Simulation summary

With DFT (LDA), we obtain for Al4SnSiTe2 (I-4) a Debye temperature derived from elastic moduli of 301.6 K.
With DFT-PBEsol, we obtain for Ca₂SeH₂ (I4/mmm) an enthalpy of formation of -1.2 eV per atom.
Calculations on Na₂Fe₂OTe₂ (I4/mmm) (on the lattice of Na2Fe2OSe2) with DFT-PBEsol yield a magnetization M of 0.9 μB per atom.
With DFT-PBEsol, we obtain for SiC (Imm2) (-0.8% biaxial strain in the (100) plane) an average volume per atom of 11 Å³/atom. Measurements on unstrained SiC (R3m) find a volume of 10.35 Å³/atom (diffraction).
Calculations on CdHgZn₄Se₂Te₄ (P2) with PET-OMat-S (machine-learned potential) yield an enthalpy of formation of -0.3 eV per atom.
Calculations on CaLaSi₂ (Cmcm) with r2SCAN+D3(BJ) yield an electronic density of states near the Fermi level (within about 0.2 eV) of 0.485 states/eV per atom.
With hybrid DFT (HSE06), we obtain for TaV₂Mn (Immm) an enthalpy of formation of 0.2 eV per atom.
Calculations on KNa₄CuO₂Se (P4/mmm) (+3% uniaxial strain along [001]) with DFT (r2SCAN) (remark: without LO-TO splitting) yield a highest optical phonon frequency at Γ of 629 cm^-1.